At the DFT-r2SCAN level, monoclinic molybdenum arsenide (MoAs2) (C2/m) shows a lattice parameter a of 9.073 Å, a unit-cell parameter b of 3.327 Å, a lattice parameter c of 7.744 Å, a ρ of 8.014 g/cc, a nearest-neighbor distance averaged over all atoms of 2.545 Å and a cell angle beta (conventional cell) of 119.4 °. Experiment gives it a = 9.07, b = 3.3, c = 7.73 Å (powder, X-ray diffraction, on the paper's own axes).